DFT results

| crystal | symmetry | system | experiment | theory | remark | result |
|---|---|---|---|---|---|---|
| ZnN4H8Br2 | C2/m | +2% biaxial strain in the (001) plane | - | DFT (LDA) | - | CBM effective mass 0.57 mₑ |
| Pb2CuMgO4 | P4/mmm | - | - | DFT-PBE | - | near-Fermi-level density of states (DOS, window half-width ≈ 0.2 eV) 0.130 states/eV per atom |
| AlBAs2 | Amm2 | - | - | DFT (LDA) | - | near-Fermi-level density of states (DOS, window half-width ≈ 0.4 eV) 0.117 states/eV per atom |
| copper indium sulfide | R3m | - | CuInS2 (I-42d): formation enthalpy = -222 kJ/mol (give or take 0.034, from 902 to 1,110 K, by Knudsen-cell mass spectrometry) | DFT (r2SCAN) | doubtful: it includes the strain energy of another functional's geometry | ΔH_f -0.59 eV/atom |
| YInAlN3 | Imm2 | - | - | DFT-PBE | - | CBM effective mass 0.15 mₑ |
| Mn3PtNi8 | P4/mmm | +2.4% biaxial strain in the (001) plane | - | DFT-PBE | - | strain component in the direction normal to (001) -2.780 % |
| Na9Ga4 | Cmcm | - | - | DFT (r2SCAN) | - | longest Na–neighbour distance in the first coordination sphere 3.934 Å |
| GaScN2 | R-3m | - | - | DFT-PBEsol | - | volume 10.3 Å^3/atom |
| ordered In0.5Ga0.5Sb | P3m1 | - | - | PET-OMat-S (machine-learned potential) | - | volume 33.4 Å^3/atom |
| Ti2RuFeO6 | R3 | -2.25% uniaxial strain along [11-20] | - | DFT-PBEsol | - | strain energy E_s 1.585 meV/atom; uniaxial tensile stress (negative in compression) -2.452 GPa |
| ordered W0.75Mo0.25S2 | Pmm2 | - | - | DFT (LDA) | - | volume 17.0 Å^3/atom |
| rutile-type tungsten dioxide | - | - | - | DFT-PBEsol | - | C33 542.8 GPa; C44 156.0 GPa; Poisson's ratio from the Hill-averaged bulk and shear moduli 0.284 |
| delafossite AuAlO2 | R-3m | - | - | MACE-MPA-0 (machine-learned potential) | without LO-TO splitting | highest optical phonon frequency at Γ 583 cm⁻¹ |
| titanium orthosilicate | C2 | +2% biaxial strain in the (001) plane | - | rigid-ion Morse (force field) | - | strain energy E_s 9.686 meV/atom; average of the two in-plane principal stresses (tension taken as positive) 3.821 GPa |
| PbSnI6 | R3 | - | - | PBE+D3 | - | ΔH_f -0.76 eV/atom |
| GaAl2AsSb2 | Cm | - | - | DFT-PBEsol | - | polycrystalline longitudinal elastic wave velocity v_l 4.723 km s⁻¹; shear sound speed (polycrystalline) 2.675 km s⁻¹; Debye temperature (elastic) 296.1 K |
| ordered Mg0.5Zn0.5O | R3m | +2.4% uniaxial strain along [11-20] | Mg0.5Zn0.5O (alloy, P63mc): band gap = 4.5 eV (film) | DFT-PBE | - | calculated minimum direct energy gap 1.555 eV |
| ZrTi3Se8 | P-4m2 | +2% biaxial strain in the (100) plane, other dimensions held | - | rev-vdW-DF2 | - | near-Fermi-level density of states (DOS, window half-width ≈ 0.4 eV) 0.415 states/eV per atom |
| ZrMoN2 | C2/m | +1.6% biaxial strain in the (001) plane | - | DFT-PBE | doubtful: the average over energy may be far from the value at the Fermi level itself, and can even change the other way | near-Fermi-level density of states (DOS, window half-width ≈ 0.4 eV) 0.386 states/eV per atom |
| inverse spinel cadmium stannate | Imma | - | - | r2SCAN+rVV10 | - | calculated minimum direct energy gap 0.661 eV |
| CdZn2O3 | C2 | on the lattice of MgZn2O3 | - | DFT-PBEsol | - | mean nearest-neighbour (NN) spacing 1.940 Å; average distance from the Cd site to its 4 nearest neighbors 2.124 Å |
| ordered Ta0.5Nb0.5P | P3m1 | - | - | DFT-PBE | - | average band velocity magnitude at E_F 2.255 10⁵ m/s |
| tantalum(V) nitride | Imm2 | +1.5% biaxial strain in the (001) plane | - | DFT (LDA) | - | harmonic mean of the directional hole effective masses 1.176 mₑ; strain energy E_s 8.425 meV/atom; average of the two in-plane principal stresses (tension taken as positive) 8.066 GPa |
| K4CdAs2 | R-3m | - | - | DFT (LDA) | - | CBM effective mass 0.23 mₑ |
| alpha-NiS | P63/mmc | +2.4% biaxial strain in the (0001) plane | unstrained NiS (R3m): highest zone-centre phonon = 370 cm⁻¹ (Raman) | DFT (r2SCAN) | without LO-TO splitting | highest optical phonon frequency at Γ 287 cm⁻¹ |
| 1T-tin disulfide | - | - | a = 3.649, c = 5.902 Å (CdI2 type, single crystal, X-ray diffraction), density = 4.5 g/cm³ (288 to 298 K) | PBE+D3(BJ) | - | lattice constant a 3.669 Å; lattice constant c 5.806 Å; mass per unit volume 4.484 g cm⁻³; mean nearest-neighbour (NN) spacing 2.583 Å |
| 2H-CuGaO2 | P63/mmc | +1% biaxial strain in the (0001) plane | CuGaO2 (Pna21): optical gap = 1.47 eV (at an unstated temperature, by diffuse reflectance, on a powder) | DFT (r2SCAN) | - | calculated minimum direct energy gap 2.139 eV |
| Cr2SeTe | Amm2 | -0.75% biaxial strain in the (100) plane | - | DFT (LDA) | - | near-Fermi-level density of states (DOS, window half-width ≈ 0.4 eV) 0.668 states/eV per atom; largest local magnetic moment (spin contribution) 3.634 Bohr magnetons |
| ordered Ge0.125Si0.875 | R3m | +1.5% uniaxial strain along [0001] | - | DFT-PBEsol | - | CBM effective mass 0.27 mₑ |
| GaAl2PAs2 | P3m1 | at 6 GPa | - | HSE06@PBE | - | calculated minimum direct energy gap 2.623 eV |
| NiCo5Pd2 | P3m1 | - | - | DFT (r2SCAN) | - | near-Fermi-level density of states (DOS, window half-width ≈ 0.2 eV) 0.781 states/eV per atom; degree of spin polarisation around E_F -61.65 %; largest local magnetic moment (spin contribution) 2.022 Bohr magnetons |
| Ga3AlN4 | Pm | -2.25% biaxial strain in the (001) plane | - | PET-MAD-S 1.6 (machine-learned potential) | - | volume 10.8 Å^3/atom |